At the DFT-PBEsol level, PtGdGe [P-6m2] shows an energy to lift an f electron into the empty bands, in the Hubbard-I limit of 7.7 eV.

At the DFT-r2SCAN level, Mn3BiSb2 [P63/mmc] shows a largest atomic moment of 3.99 μB, a magnetisation of 0.99 T, a size of the spin polarisation at Fermi level of 5 % and a lead of parallel spins over the best other order of 73 meV per magnetic atom.

At the r2SCAN+U+rVV10 level, PdMnO4 [P2_1/c] shows a density of 6.39 g/cm³ and an energy above competing phases of 23 meV/atom.

At the r2SCAN+U level, Re2Mn2Sr3O12 [P2_1] shows a largest atomic moment of 4.06 μB, a magnetisation of 0.00 T and a lead of parallel spins over the best other order of -17 meV per magnetic atom.

At the DFT-HSE06 level, PtBaH6 [R-3] shows a calculated band gap of 3.70 eV.

In the lab, MoF3 (Pm-3m) shows a volume of 14.81 Å³/atom (diffraction). According to DFT-r2SCAN, MoF3 [Im-3] has a volume of 18.2 Å³ per atom.

At the DFT-HSE06 level, K2SbAs3Te2 [P2_1/m] shows a calculated least direct gap of 1.54 eV and a calculated band gap with spin-orbit coupling of 1.49 eV.

According to DFT-PBE, Ta2FeO6 [Immm] has an energy of formation of -2.37 eV per atom.

At the DFT-r2SCAN level, Zn2Au4Pm [I4/mmm] shows a volume of 18.4 Å³ per atom.

According to r2SCAN+U, MgMnC2O6 [P2/c] has a net moment of 0.00 μB per atom.

According to DFT-HSE06, IrSbS [Pca21] has a calculated band gap of 1.71 eV.

According to DFT-r2SCAN, IrKF7 [R3] has a calculated least direct gap of 0.11 eV.

According to DFT-r2SCAN, MgK2Cl4 [I4/mmm] has a density of 2.13 g/cm³ and a cohesive energy of 3.45 eV/atom.

As measured, CrF4 (amorphous) has a density of 2.89 g/cm³. According to r2SCAN+U+rVV10, alpha-CrF4 has a density of 3.57 g/cm³ and an energy above competing phases of 10 meV/atom.

At the r2SCAN+rVV10 level, Cr2RbSbTe2 [P-6m2] shows a largest atomic moment of 3.34 μB, a magnetisation of 0.00 T, a size of the spin polarisation at Fermi level of 0.0 % and a lead of parallel spins over the best other order of -60 meV per magnetic atom.

According to DFT-r2SCAN, CuFeO5As [Pnnm] has a net moment of 0.00 μB per atom.